{"compound": "Nb4Ru2CN", "space_group": "P-3m1", "method": "PET-MAD-S 1.6 (machine-learned potential)", "lowest Γ-point phonon frequency excluding acoustic modes (imaginary reported as negative) [cm-1]": 35.35}
{"compound": "β-SrSi2", "method": "r2SCAN", "remark": "doubtful: it includes the strain energy of another functional's geometry", "enthalpy of formation [eV atom⁻¹]": -0.4, "observed": "formation enthalpy = -120.9 kJ/mol (298 K, Knudsen effusion mass spectrometry and weight loss)"}
{"compound": "ordered In0.5Al0.5P", "space_group": "P-4m2", "system": "under uniaxial strain of -0.8% in the [110] direction", "method": "PBEsol", "a-axis lattice constant [Å]": 3.997, "cell parameter along the c axis [Å]": 5.682, "D_calc [g/cm3]": 3.726, "mean nearest-neighbor separation [Å]": 2.418, "distance from phosphorus to the closest atom in its first coordination shell [Å]": 2.382, "first-shell P bond distance (max.) [Å]": 2.526}
{"compound": "B1 HfC", "method": "PBEsol", "bulk modulus B0 [GPa]": 249, "observed": "bulk modulus = 241 GPa (298 K)"}
{"compound": "Heusler MgNi2In", "space_group": "Fm-3m", "method": "PBEsol", "elastic constant C44 [GPa]": 88.21, "ν (Hill average)": 0.340}
{"compound": "ZB GaAs", "system": "+2.4% (001) biaxial strain", "method": "PET-MAD-S 1.6 (machine-learned potential)", "elastic strain energy [meV/atom]": 8.002, "average in-plane stress (tensile positive) [GPa]": 2.325}
{"compound": "rock-salt LiBr", "space_group": "Fm-3m", "method": "PET-OMAD-S (machine-learned potential)", "bulk modulus B0 [GPa]": 30, "observed": "bulk modulus = 23.8 GPa (NaCl structure, 298 K, adiabatic)"}
{"compound": "zinc-blende GaSb", "space_group": "F-43m", "system": "external pressure of 1 GPa", "method": "CHGNet 0.3.0+D3(BJ) (machine-learned potential)", "atomic volume [Å³ per atom]": 28}